DFT results

## Mg2ReB6 (space group P6/mmm, no. 191)
PET-OMat-S (machine-learned potential) results
Voigt–Reuss–Hill shear modulus: 138.7 GPa
Hill Young's modulus E_H: 332.7 GPa
single-crystal elastic constant C11: 497.9 GPa
single-crystal elastic constant C12: 103.5 GPa
single-crystal elastic constant C13: 38.37 GPa
single-crystal elastic constant C33: 344.6 GPa

## TaNbS5 (space group Pmn21, no. 31)
SevenNet-l3i5 (machine-learned potential) results
remark: doubtful: it relaxed to a cell whose proportions differ from the given one's by over 8%
lowest zone-center optical phonon frequency (negative if imaginary): 19.00 cm⁻¹

## TiGe2TaO6 (space group Fm-3m, no. 225), at 16 GPa
DFT (PBEsol) results
cell volume per atom: 11.2 Å³ per atom

## TiSiC2 (space group P63mc, no. 186)
DFT (PBEsol) results
theoretical E_g^dir: 1.167 eV

## SiGe3 (space group C2/m, no. 12)
DFT (PBEsol) results
theoretical E_g^dir: 0.303 eV

## B5N3Sb2 (space group R3m, no. 160)
DFT (PBEsol) results
E_form: 0.22 eV atom⁻¹

## MnNb2O6 (space group P42/mnm)
DFT (PBEsol) results
cell volume per atom: 11.5 Å³ per atom
observed: MnNb2O6 (Pbcn): volume = 11.73 Å³/atom (diffraction)

## B7N4P3 (space group R3m, no. 160), -0.75% biaxial strain in the (0001) plane
PET-MAD-S 1.6 (machine-learned potential) results
energy difference ΔE with respect to the unstrained lattice: 1.419 meV atom⁻¹
average in-plane stress (tensile positive): -3.785 GPa

## Hg2ZnSe3 (space group C2)
PET-OMat-S (machine-learned potential) results
lowest zone-center optical phonon frequency (negative if imaginary): 29.00 cm⁻¹

## Fe2PBr (space group P4mm, no. 99), spins alternating (001) planes
DFT-LDA results
magnetization M: 0.00 Bohr magnetons per atom

## SnSiGe2 (space group P-4m2)
DFT (PBEsol) results
single-crystal elastic constant C44: 49.10 GPa
VRH Poisson's ratio: 0.241
empirical Vickers hardness estimate: 6.043 GPa
longitudinal wave velocity of the polycrystalline aggregate: 4.880 km s⁻¹
transverse sound velocity v_t of the polycrystalline aggregate: 2.851 km s⁻¹
Debye temperature (elastic): 323.6 K

## Cd8S4Se3Te (space group P3m1)
r2SCAN meta-GGA results
remark: doubtful: the gap is so narrow that the bands may be inverted
reciprocal of the direction-averaged inverse hole effective mass: 0.307 m_0

## InScN2 (space group P-4m2), on the lattice of GaScN2
HSE06 hybrid DFT results
theoretical E_g^dir: 3.730 eV

## Hf6CN3 (space group Pm, no. 6), +0.75% biaxial strain in the (100) plane
DFT (PBEsol) results
cell volume per atom: 13.9 Å³ per atom

## ReSSe (space group P-6m2)
DFT-LDA results
cell volume per atom: 17.4 Å³ per atom

## InGaAlP3 (space group P3m1, no. 156)
DFT (PBEsol) results
average electron effective mass: 0.13 m_0